Simulation summary

We ran rMS-RPBEl on monoclinic Co1 Ir1 Nb10 [C2/m] and found that its density of electronic states g(E) within roughly 0.4 eV on either side of the Fermi level is 0.883 states/eV per atom.

When tetragonal Cu1 Hf1 [P4/nmm] (at the lattice parameters of HfPd) is calculated with hybrid DFT (HSE06) (remark: without LO-TO splitting), the top zone-centre optical mode is 156 cm^-1.

When PdCo2Sn4 [R-3m] is calculated with DFT-PBEsol, the V/N is 18 Å3/atom.

When MgWS4 [P2/c] is calculated with DFT-PBEsol (remark: without LO-TO splitting), the top zone-centre optical mode is 448 cm^-1.

We ran DFT (r2SCAN) on Mg2HgZn2O5 [R3m] (at 3 GPa) and found that its lowest optical phonon frequency at Γ (imaginary shown as negative) is 12.82 cm^-1.

We ran PET-OMat-S (machine-learned potential) on Cu5InP [P4/mmm] (remark: without LO-TO splitting) and found that its top zone-centre optical mode is 302 cm^-1.

When trigonal Hf1 S1 Se3 Ti1 [P3m1] (pressurized to 1.5 GPa) is calculated with rVV10, the density of electronic states g(E) within roughly 0.2 eV on either side of the Fermi level is 0.188 states/eV per atom.

When rhombohedral Pd1 Sn1 Te2 [R-3m] is calculated with hybrid DFT (HSE06), the formation enthalpy is -0.3 eV/atom.

We ran DFT (LDA) on hexagonal C5 Ti3 W2 [P-6m2] and found that its density of electronic states g(E) within roughly 0.2 eV on either side of the Fermi level is 0.685 states/eV per atom and its maximum atom-resolved spin moment is 0.000 μ_B.

When cubic Fe2 Ge1 Sn1 [Fm-3m] is calculated with DFT (r2SCAN) (remark: without LO-TO splitting), the top zone-centre optical mode is 223 cm^-1.

When trigonal C1 Mo1 Se2 Ta1 [P3m1] is calculated with DFT (LDA), the V/N is 16 Å3/atom.

In the lab, unstrained Ti (P63/mmc) shows a band gap of 0 eV (a metal, no gap). We ran hybrid DFT (HSE06) on α-Ti [P63/mmc] ([0001], [11-20] shear strain component = +5.4%) and found that its calculated band gap Eg is 0.0 eV.

We ran DFT (r2SCAN) on hexagonal Al1 Au2 Mg1 [P63/mmc] and found that its density of electronic states g(E) within roughly 0.2 eV on either side of the Fermi level is 0.199 states/eV per atom.

We ran DFT-PBEsol on orthorhombic Ag3 La4 Pd2 Zn3 [Fmm2] and found that its V/N is 22 Å3/atom.

We ran DFT (LDA) on SrAgO2 [C2/m] (+2.4% uniaxial strain along [001]) and found that its elastic strain energy is 2.186 meV/atom and its axial stress under uniaxial loading (tensile positive) is 2.124 GPa.

We ran SG4 on orthorhombic Hg1 Mg3 S1 Se3 [Amm2] and found that its formation enthalpy is -0.9 eV/atom.